At the MACE-MPA-0 (machine-learned potential) level, NaMnO2 (P-1, No. 2) shows a volume of 11.5 Å³ per atom. As measured, NaMnO2 (C2/m) has a volume of 10.70 Å³/atom (diffraction).
According to MACE-MPA-0 (machine-learned potential), B2 NaBr has a volume of 25.8 Å³ per atom. As measured, NaBr (Fm-3m) has a volume of 26.64 Å³/atom (diffraction).
According to DFT-PBE, FePt2Ni (P4/mmm, No. 123) (under uniaxial strain of +1% in the [001] direction) has a magnetic moment of 1.17 μB per atom.
According to PBE+U, CuMnO2F2 (P21/c) has a volume of 10.7 Å³ per atom.